Calculated properties

B3LYP predicts that gallium nitride (GaN) (uniaxially strained by +2.4% along [1$\bar{1}$00], zero transverse strain) has a calculated band gap of 3.3 eV. As measured, unstrained GaN (wurtzite, P63mc) has a band gap of 3.5 eV.
HSE gives SnGeSe4 (Cmmm) a volume of 26 Å³ per atom.
LAK predicts that trigonal Zn$_{3}$Mg$_{3}$Se$_{5}$Te (P3m1) has a hole mass (harmonic mean over directions) of 0.370 m_e.
GGA-PBEsol predicts that cubic SnMg$_{4}$SiO$_{8}$ (F$\bar{4}$3m) has a mean electronic relative permittivity of 3.394, a mean lattice thermal conductivity at 300 K of 10.28 W/(m K), a mean lattice thermal conductivity at 300 K with a single isotope of each element of 10.48 W/(m K), a long-wavelength refractive index (mean over directions) of 1.842 and a birefringence (extraordinary less ordinary index) of 0.000.
GGA-PBEsol gives Ga2AlPAs2 (Imm2) a formation energy of -0.4 eV per atom.
r²SCAN predicts that tetragonal AlGa$_{2}$InP$_{4}$ (P$\bar{4}$m2) (-0.5% equibiaxial strain in (001)) has a strain normal to the (001) plane of 0.460 %.
r²SCAN gives cubic SnCu$_{3}$ (Pm$\bar{3}$m) a lowest optical phonon at the zone centre (negative if imaginary) of 109.4 cm⁻¹.
rMS-RPBEl gives orthorhombic AlWO$_{4}$ (Cmmm) (uniaxially strained by -4.5% along [001], zero transverse strain) a density of states within about 0.2 eV of the Fermi level of 0.178 states/eV per atom, an energy relative to the unstrained cell of 33.32 meV/atom and a uniaxial stress, positive in tension of -24.07 GPa.
GGA-PBEsol predicts that tetragonal GaZn$_{2}$Ca$_{3}$ (P4/mmm) (+1% equibiaxial strain in (100)) has a lowest optical phonon at the zone centre (negative if imaginary) of 83.76 cm⁻¹.
r²SCAN gives hexagonal Ti$_{2}$Ge (P$\bar{6}$2m) a formation energy of -0.7 eV per atom.
LAK predicts that VTa2 (P-3m1) has a density of states within about 0.2 eV of the Fermi level of 1.532 states/eV per atom and a mean Fermi velocity of 2.996 10⁵ m/s.
r²SCAN predicts that L12 Fe3Pt (Pm-3m) (+1.2% biaxial strain in the (110) plane) has a density of states within about 0.2 eV of the Fermi level of 0.751 states/eV per atom, a mean Fermi velocity of 3.501 10⁵ m/s, a spin polarisation near the Fermi level of -72.13 %, a largest spin moment on one atom of 3.099 μB, an energy relative to the unstrained cell of -4.128 meV/atom and a mean in-plane stress, positive in tension of -1.481 GPa. In experiments on unstrained Fe3Pt (Pm-3m), the ordered moment is 2.7 μB (for Fe).
r²SCAN predicts that rhombohedral SnZnSe$_{3}$ (R$\bar{3}$) has a formation energy of -0.5 eV per atom.
rigid-ion Morse (force field) gives monoclinic gadolinium pyrosilicate (Gd$_{2}$Si$_{2}$O$_{7}$) (C2/m) (+0.75% equibiaxial strain in (100)) an energy relative to the unstrained cell of 0.936 meV/atom and a mean in-plane stress, positive in tension of 1.452 GPa.
r²SCAN gives RbSnH (Ama2) (remark: without LO-TO splitting) a highest zone-center phonon of 1553 cm⁻¹.
r²SCAN gives SnCd3STe3 (Pm) a volume of 28 Å³ per atom.
r²SCAN gives double perovskite Sr2AlTaO6 (Fm-3m) a static dielectric constant of 23. When it is measured, the static permittivity is 12.
GGA-PBEsol gives rhombohedral Ge$_{4}$S$_{6}$SeTe (R3m) a volume of 21 Å³ per atom.
MACE-MPA-0 (machine-learned potential) gives Ba2SrLa4O9 (R3) an elastic constant C44 of 18.88 GPa, a highest zone-centre vibration of the computed cell of 579.7 cm⁻¹, an energy of mixing from Ba3La4O9 and Sr3La4O9 in the R3 structure of -1.140 meV/atom, a Poisson's ratio (Hill average) of 0.349, a longitudinal speed of sound in a polycrystal of 4.704 km/s and a transverse speed of sound in a polycrystal of 2.264 km/s.
GGA-PBEsol gives monoclinic Si$_{4}$GeSn$_{3}$ (Cm) a transverse speed of sound in a polycrystal of 2.955 km/s and an elastic Debye temperature of 332.6 K.
Stillinger-Weber (force field) predicts that Zn4S2SeTe (P3m1) has a volume of 23 Å³ per atom.
GGA-PBEsol predicts that tetragonal AlScN$_{2}$ (P4/nmm) (at a pressure of 4.5 GPa) has a volume of 10 Å³ per atom.
AM05+SOC predicts that tetragonal NiMgO$_{2}$ (I4$_{1}$/amd) (+1% equibiaxial strain in (001)) (remark: not the ground state) has a density of states within about 0.2 eV of the Fermi level of 0.440 states/eV per atom, a largest spin moment on one atom of 1.219 μB and a largest orbital moment on one atom, in size of 0.124 μB.
rVV10 gives monoclinic W$_{4}$SeS$_{3}$Te$_{4}$ (Cm) a formation energy of -0.4 eV per atom.